r²SCAN+U+rVV10 gives Co2MoO4(TeO3) (#146) a cell volume per atom of 14.6 A^3/atom.
r²SCAN+D4 predicts that ScTe3 (#164) has a cell volume per atom of 31.3 A^3/atom.
r²SCAN+rVV10 gives BiSc8Te7 (P-6m2) (no spin) a cell volume per atom of 25.7 A^3/atom.
DFT (r2SCAN) gives TiFeSb (#186) a cell volume per atom of 17.2 A^3/atom.
DFT (r2SCAN) predicts that Sc3CoSi2 (Pnma) has a cell volume per atom of 17.8 A^3/atom.
DFT (r2SCAN) predicts that MnFe3Ga (#11) has a cell volume per atom of 12.6 A^3/atom.
DFT (r2SCAN) gives Sr3Ce4O9 (#12) a cell volume per atom of 16.9 A^3/atom.
r²SCAN+rVV10 predicts that niobium diselenide (#190) has a cell volume per atom of 23.4 A^3/atom. Experiment gives NbSe2 (P-6m2) a volume of 21.56 Å³/atom (diffraction).
DFT-PBEsol gives ZrTaN3 (#63) a cell volume per atom of 11.0 A^3/atom.
DFT (r2SCAN) gives Al3GeSeS (#156) a cell volume per atom of 23.7 A^3/atom.
DFT (r2SCAN) gives Pd4B (#15) a cell volume per atom of 13.6 A^3/atom.
DFT (r2SCAN) gives Mo5As4 (#87) a cell volume per atom of 16.9 A^3/atom.
hybrid DFT (HSE06) predicts that Hf7Ge16SiO48 (#3) has a cell volume per atom of 13.7 A^3/atom.
DFT (r2SCAN) predicts that Ba2TaSb3 (#62) has a cell volume per atom of 37.6 A^3/atom.
DFT (r2SCAN) gives cubic zirconia (#225) a cell volume per atom of 11.0 A^3/atom. In the lab, it shows a volume of 10.99 Å³/atom (diffraction).
DFT (r2SCAN) gives Co5Ga (#123) a cell volume per atom of 11.3 A^3/atom.
hybrid DFT (HSE06) predicts that alpha-tin tungstate has a cell volume per atom of 13.9 A^3/atom. Measurements on it find a volume of 13.65 Å³/atom (diffraction).
DFT (r2SCAN) gives ordered MnSb0.5As0.5 (#187) a cell volume per atom of 19.6 A^3/atom.
DFT (r2SCAN) gives Lu2Hf4Ta2C7O (R-3m) (no spin) a cell volume per atom of 12.3 A^3/atom.
DFT (r2SCAN) predicts that Ca3MgZrO6 (#167) has a cell volume per atom of 13.1 A^3/atom.
DFT (r2SCAN) gives DyPaO4 (P4/mmm) a cell volume per atom of 12.8 A^3/atom.
DFT (r2SCAN) predicts that lutetium(III) selenide (#206) has a cell volume per atom of 27.3 A^3/atom.
DFT (r2SCAN) gives SrRhPtSi (#63) a cell volume per atom of 19.3 A^3/atom.
r²SCAN+rVV10 gives BaCaMgTe3 (#12) a cell volume per atom of 34.4 A^3/atom.
r²SCAN+rVV10 gives Na2Al2SnAs4 (#113) a cell volume per atom of 23.7 A^3/atom.
DFT (r2SCAN) predicts that LiCaLuMg3N4 (#7) has a cell volume per atom of 12.3 A^3/atom.
DFT (r2SCAN) predicts that Rh5Ge3 (P63/mcm) has a cell volume per atom of 14.8 A^3/atom.
DFT (r2SCAN) gives cesium dodecaborate (#202) a cell volume per atom of 13.8 A^3/atom. Measurements on it find a volume of 13.80 Å³/atom (diffraction).
DFT (r2SCAN) predicts that BaPbBi4NiTiSi12O36 (#143) has a cell volume per atom of 13.2 A^3/atom.
DFT (r2SCAN) predicts that CaGdTl2 (#123) has a cell volume per atom of 28.1 A^3/atom.
hybrid DFT (HSE06) gives GaVSiO5 (Pnma) a cell volume per atom of 11.5 A^3/atom.
DFT (r2SCAN) gives Pt3Cu4 (#166) a cell volume per atom of 13.4 A^3/atom.